Cd3Zn3TeS3Se2 (space group Cm) was studied in M06-SX, where its calculated largest spacing between adjacent energy levels near the Fermi level equals 1.774 eV and its calculated HOMO-LUMO energy gap ΔEHL equals 1.774 eV.
Ni substituting for Li in Li3NbO4 (space group I-43m) (1 in 12) was studied in GW (G0W0 from r2SCAN) (remark: doubtful), where its calculated largest spacing between adjacent energy levels near the Fermi level equals 1.414 eV.
Within optPBE-vdW, the Ni_Zr defect in ZrS3 (space group P21/m) (1 in 8) is found to have a calculated largest spacing between adjacent energy levels near the Fermi level of 0.644 eV and a calculated HOMO-LUMO energy gap ΔEHL of 0.338 eV. Measurements on undoped ZrS3 (monoclinic, P21/m) find an optical gap of 2.17 eV (single crystal, optical transmission).
Within HSE06, the neutral V_O defect in SrPbTeO6 (space group P312) (27-atom cell) is found to have a calculated largest spacing between adjacent energy levels near the Fermi level of 2.740 eV and a calculated HOMO-LUMO energy gap ΔEHL of 2.740 eV.
Within CAM-B3LYP, the Nb_Ga defect in chalcopyrite CuGaSe2 (1 in 10) is found to have a calculated largest spacing between adjacent energy levels near the Fermi level of 3.788 eV, a calculated HOMO-LUMO energy gap ΔEHL of 3.788 eV, a total spin magnetic moment of the cell of 2 Bohr magnetons and a highest spin moment of any atom of 1.456 Bohr magnetons. Measurements on undoped CuGaSe2 (chalcopyrite, I-42d) find a band gap of 1.68 eV.
Cs3Bi2Br9 (space group P-3m1) was studied in B3PW91, where its calculated largest spacing between adjacent energy levels near the Fermi level equals 3.611 eV and its calculated HOMO-LUMO energy gap ΔEHL equals 3.611 eV. Experiment gives it an optical gap of 2.84 eV (spectroscopic ellipsometry).
Within HSE06, the Na_Ag defect in chalcopyrite AgInS2 (10% Na) is found to have a calculated largest spacing between adjacent energy levels near the Fermi level of 1.625 eV and a calculated HOMO-LUMO energy gap ΔEHL of 1.625 eV. As measured, undoped AgInS2 (chalcopyrite, I-42d) has a band gap of 1.9 eV (298 K, low-temperature form).
Within TASK, the neutral Cl_In defect in MgInCl3 (space group Pm-3m) (40-atom cell) (remark: doubtful: the cell's symmetry or starting geometry may have kept it from a lower structure) is found to have a calculated largest spacing between adjacent energy levels near the Fermi level of 5.055 eV and a calculated HOMO-LUMO energy gap ΔEHL of 0.000 eV.
The Zn_Pt defect (site 3 of 3) in PtS (space group P42/m) (1 in 16) was studied in CAM-B3LYP, where its calculated largest spacing between adjacent energy levels near the Fermi level equals 4.104 eV and its calculated HOMO-LUMO energy gap ΔEHL equals 4.104 eV. In the lab, undoped PtS (tetragonal, B17, P42/mmc) shows an optical gap of 0.8 eV (polycrystal).
Within r2SCAN, the As_P defect (site 4 of 7) in Al6BP7 (space group R3m) (1 in 21) is found to have a calculated largest spacing between adjacent energy levels near the Fermi level of 1.283 eV and a calculated HOMO-LUMO energy gap ΔEHL of 1.283 eV.
Within r2SCAN, Cs3Li3Fe3AsS5 (space group P1) (far pair) is found to have a calculated largest spacing between adjacent energy levels near the Fermi level of 0.449 eV and a calculated HOMO-LUMO energy gap ΔEHL of 0.042 eV.
Within HSE06, a neutral Zn vacancy (site 2 of 7) in MgZn7S7Se (space group P3m1) (48-atom cell) (remark: doubtful: a hybrid seldom loses a moment, so this one has probably kept a false state from its start) is found to have a calculated largest spacing between adjacent energy levels near the Fermi level of 2.753 eV, a calculated HOMO-LUMO energy gap ΔEHL of 0.000 eV, a total spin magnetic moment of the cell of 0.005 Bohr magnetons and a highest spin moment of any atom of 0.002 Bohr magnetons.
Within HSE06, Se substituting for Cl in Cs2HfF4Cl2 (space group C2/m) (1 in 8) is found to have a calculated largest spacing between adjacent energy levels near the Fermi level of 3.540 eV, a calculated HOMO-LUMO energy gap ΔEHL of 1.741 eV, a total spin magnetic moment of the cell of 1 Bohr magnetons and a highest spin moment of any atom of 0.680 Bohr magnetons.
Within HSE06, the S_O defect in K3MoO3F3 (space group R3) (1 in 12) is found to have a calculated largest spacing between adjacent energy levels near the Fermi level of 3.848 eV and a calculated HOMO-LUMO energy gap ΔEHL of 3.848 eV.
Within r2SCANh, ilmenite-type MgGeO3 (space group R-3) is found to have a calculated largest spacing between adjacent energy levels near the Fermi level of 5.721 eV and a calculated HOMO-LUMO energy gap ΔEHL of 5.721 eV. Experiment gives MgGeO3 (Pbca) an optical gap of 5.68 eV (polycrystal, 295 K, diffuse reflectance).
Within HSE06+D3(BJ), Cl substituting for Se (6-fold site) in Sb2Se2Te (space group R3m) (1 in 14) is found to have a calculated largest spacing between adjacent energy levels near the Fermi level of 0.583 eV and a calculated HOMO-LUMO energy gap ΔEHL of 0.000 eV.
Al8P5Sb3 (space group Amm2) was studied in HSE06, where its calculated largest spacing between adjacent energy levels near the Fermi level equals 1.282 eV and its calculated HOMO-LUMO energy gap ΔEHL equals 1.282 eV.
The Rh_Si defect in chalcopyrite ZnSiP2 (25% Rh) was studied in mBJ, where its calculated largest spacing between adjacent energy levels near the Fermi level equals 0.469 eV and its calculated HOMO-LUMO energy gap ΔEHL equals 0.000 eV. When undoped ZnSiP2 (I-42d) is measured, the band gap is 2.13 eV (77 K, pseudodirect or indirect, weak, E perpendicular to c, possibly defect-related, absorption).
The P_O defect (5-fold site) in orthorhombic CaTiO3 (space group Pnma) (1 in 24) was studied in DSH, where its calculated largest spacing between adjacent energy levels near the Fermi level equals 1.950 eV, its calculated HOMO-LUMO energy gap ΔEHL equals 1.950 eV, its total spin magnetic moment of the cell equals 1 Bohr magnetons and its highest spin moment of any atom equals 0.447 Bohr magnetons. In the lab, undoped CaTiO3 (Pnma) shows a band gap of 3.5 eV (powder).
Within HSE06, the Zr_Fe defect in rhombohedral BiFeO3 (space group R3c) (1 in 8) is found to have a calculated largest spacing between adjacent energy levels near the Fermi level of 1.434 eV, a calculated HOMO-LUMO energy gap ΔEHL of 0.835 eV, a total spin magnetic moment of the cell of 4 Bohr magnetons and a highest spin moment of any atom of 4.086 Bohr magnetons.
Within HSE06, Cs2CaCd2O4 (space group C2/m) is found to have a calculated largest spacing between adjacent energy levels near the Fermi level of 2.747 eV and a calculated HOMO-LUMO energy gap ΔEHL of 2.747 eV.
Within HSE06, the neutral V_Mg defect in MgCrGaS4 (space group Imma) (28-atom cell) is found to have a calculated largest spacing between adjacent energy levels near the Fermi level of 0.787 eV, a calculated HOMO-LUMO energy gap ΔEHL of 0.000 eV, a total spin magnetic moment of the cell of 10 Bohr magnetons and a highest spin moment of any atom of 3.056 Bohr magnetons.
Ca3SiO (space group Imma) was studied in PBE0, where its calculated largest spacing between adjacent energy levels near the Fermi level equals 1.068 eV and its calculated HOMO-LUMO energy gap ΔEHL equals 1.068 eV. In experiments on it, the band gap is 0.87 eV (powder, diffuse reflectance).
CaMg2PAs (space group P3m1) was studied in PBEsol, where its calculated largest spacing between adjacent energy levels near the Fermi level equals 1.207 eV and its calculated HOMO-LUMO energy gap ΔEHL equals 1.207 eV.